SevenNet-l3i5+D3(BJ) (machine-learned potential) predicts that SnSSe (P2/m, monoclinic) (+2% uniaxial strain along [001]) has a strain energy per atom of 2.286 meV per atom and a uniaxial stress (tension positive) of 1.483 GPa.
GGA-PBEsol gives W₃SO₁₂ (P4mm, tetragonal) (at 4 GPa) a lattice parameter a of 7.124 Å, a unit cell dimension c of 4.019 Å, a mass per unit volume of 6.315 g/cm3, an avg. NN distance r_NN of 1.710 Å and an average of the 5 shortest interatomic distances from the S site of 1.622 Å.
DFT-LDA gives ZrTi₃O₈ (C222, orthorhombic) (+1.5% uniaxial strain along [001]) a theoretical bandgap energy of 2.08 eV.
optB88-vdW gives CaBGeN (P4/nmm, tetragonal) an average DOS within approximately ±0.2 eV of the Fermi level of 0.142 states/eV per atom.
PET-OMat-S (machine-learned potential) predicts that CuScSe₂ (I4̄2d, tetragonal) (remark: without LO-TO splitting) has a maximum zone-center phonon frequency (no LO-TO splitting) of 272 cm^-1.
HSE06@PBE gives BaSi₆N₈ (Imm2, orthorhombic) (+3.6% shear strain between [001] and [010]) a theoretical minimum direct band gap of 4.996 eV.
GGA-PBEsol predicts that Ba₂ZrPbO₆ (Fm3̄m, cubic) has an average electron effective mass of 0.37 m_e.
MACE-MPA-0 (machine-learned potential) gives Cd₂SSe (P3m1, trigonal) (-3.6% biaxial strain in the (0001) plane) an atomic volume of 27.0 Å³/atom.
GGA-PBEsol gives AuZn₄Al₅ (Cm, monoclinic) a mean radius of the first coordination shell around the zinc site of 2.805 Å.
PBE0@PBE predicts that K₂Hg₃Si₂S₈ (C2, monoclinic) has a theoretical bandgap energy of 3.24 eV.
GGA-PBE predicts that LaNiSnH2 (P63/mmc) (-1.5% uniaxial strain along [0001]) has a lattice parameter a of 4.458 Å, a unit cell dimension c of 8.600 Å, a mass per unit volume of 7.143 g/cm3, an avg. NN distance r_NN of 2.000 Å, a shortest H–neighbor distance in the first coordination shell of 1.597 Å and a maximum distance from H to its first-shell neighbors of 1.597 Å.
MS2 gives CdBi₂ (I4₁22, tetragonal) an atomic volume of 33.1 Å³/atom.
CHGNet 0.3.0+D3(BJ) (machine-learned potential) gives Al₄TeSe₂S (P3m1, trigonal) (+1.5% biaxial strain in the (0001) plane, other dimensions held) a strain energy per atom of 3.212 meV per atom and a half-trace of the in-plane stress tensor (compression negative) of 1.339 GPa.
PET-OMAD-S (machine-learned potential) predicts that AuCuSn₂ (R3, rhombohedral) (remark: without LO-TO splitting) has a maximum zone-center phonon frequency (no LO-TO splitting) of 213 cm^-1.
PET-OMAD-S (machine-learned potential) gives Sc₂InN₃ (Immm, orthorhombic) (+4.5% shear strain between [100] and [010]) a lowest q = 0 optical phonon frequency ν_opt (minus sign if imaginary) of 144.3 cm^-1.
GGA-PBEsol predicts that Zn2Sn2P3As (C2) (+2% biaxial strain in the (010) plane) has an atomic volume of 23.3 Å³/atom.
Measurements on unstrained GeO2 (α) find a density of 6.239 g/cm³. Measurements on unstrained GeO2 (α-cristobalite type, P41212) find a = 4.99, c = 7.06 Å. GGA-PBEsol gives cristobalite-type germanium dioxide (P4₁2₁2, tetragonal) (-0.5% uniaxial strain along [110]) a lattice parameter a of 4.971 Å, a unit cell dimension c of 7.191 Å, a mass per unit volume of 3.911 g/cm3, an avg. NN distance r_NN of 1.753 Å, a shortest Ge–neighbor distance in the first coordination shell of 1.753 Å and a maximum distance from Ge to its first-shell neighbors of 1.756 Å.
GGA-PBE predicts that SrPbTi2O6 (P4/mmm) (-3% uniaxial strain along [001]) has a strain energy per atom of 9.358 meV per atom and a uniaxial stress (tension positive) of -8.371 GPa.
Measurements on Ge (Fd-3m) find a shear modulus of 54.8 GPa, a Young's modulus of 138 GPa, a C11 of 128.35 GPa (single crystal, 298 K), a C12 of 48.3 GPa (single crystal, 300 K), a C44 of 67 GPa (single crystal, 293 K, ultrasonic) and a Poisson's ratio of 0.278 (cubic). Tersoff (force field) gives germanium an arithmetic mean of the Voigt and Reuss shear moduli of 57.92 GPa, a Young's modulus E in the Hill approximation of 138.5 GPa, a single-crystal elastic constant C11 of 138.3 GPa, a single-crystal elastic constant C12 of 44.64 GPa, a single-crystal elastic constant C44 of 66.79 GPa and a Poisson's ratio (Hill) of 0.196.
DFT-LDA predicts that Ga₃AlSb₄ (P3m1, trigonal) (remark: doubtful: the result may owe much to the strain of another method's geometry) has a theoretical bandgap energy of 0.00 eV.
GGA-PBEsol gives HfTi₃C₂N₂ (Pmm2, orthorhombic) (+3% uniaxial strain along [010], other dimensions held) an avg. NN distance r_NN of 2.153 Å, a shortest C–neighbor distance in the first coordination shell of 2.121 Å and a maximum distance from C to its first-shell neighbors of 2.224 Å.
r²SCAN predicts that a sheet of GeSb2Te4 (+2% biaxial strain in its plane) (remark: doubtful) has an electron affinity of 4.47 eV.
In the lab, Sr2Pd2In (C2/c) shows a = 10.487, b = 6.035, c = 8.306 Å (Crystal structure determination, on the paper's own axes). r²SCAN predicts that Sr2Pd2In (C2/c) has a lattice parameter a of 10.46 Å, a b of 6.049 Å, a unit cell dimension c of 8.355 Å, a mass per unit volume of 6.501 g/cm3, an avg. NN distance r_NN of 2.939 Å and a lattice parameter β (conventional cell) of 103.7 °.
DFT-LDA gives NbMoIrAg (Pmm2, orthorhombic) (remark: doubtful) an avg. Fermi velocity v_F of 3.740 10⁵ m/s.
HSE gives a two-dimensional crystal of As₃In₂GaSe₆Te₃ (on the lattice of Sb3In2GaSe6Te3) (remark: doubtful) an ionization potential (IP) of 5.39 eV.
DFT-LDA predicts that magnesium sulfide (P6₃mc, hexagonal) (-1.5% biaxial strain in the (11-20) plane) has a hole conductivity effective mass (directional harmonic mean) of 0.631 m_e, a strain energy per atom of 2.595 meV per atom and a half-trace of the in-plane stress tensor (compression negative) of -1.107 GPa.
GGA-PBEsol predicts that Mg₂CdZnSe₄ (P3m1, trigonal) has a ΔE_f of -0.90 eV atom⁻¹.
PET-OMat-S (machine-learned potential) predicts that Ti₂TaVSi₄ (Pmmm, orthorhombic) (remark: without LO-TO splitting) has a maximum zone-center phonon frequency (no LO-TO splitting) of 409 cm^-1.
In the lab, FeSb2S4 (Pnma) at ambient pressure shows a volume of 21.65 Å³/atom (diffraction). GGA-PBEsol predicts that FeSb2S4 (Pnma) (at 3 GPa) (remark: doubtful) has an atomic volume of 18.1 Å³/atom.
r²SCAN gives a two-dimensional crystal of HfZrSiGeTe₈ an average electron effective mass of 0.36 m_e.
HSE gives SnSiO₄ (Cmmm, orthorhombic) (+1.5% biaxial strain in the (010) plane, other dimensions held) a theoretical minimum direct band gap of 3.253 eV.
Experimentally, unstrained K3NaS2O8 (P-3m1) has a volume of 14.59 Å³/atom (diffraction). optB88-vdW predicts that glaserite K₃NaS₂O₈ (-1.2% biaxial strain in the (10-10) plane) has an atomic volume of 14.1 Å³/atom.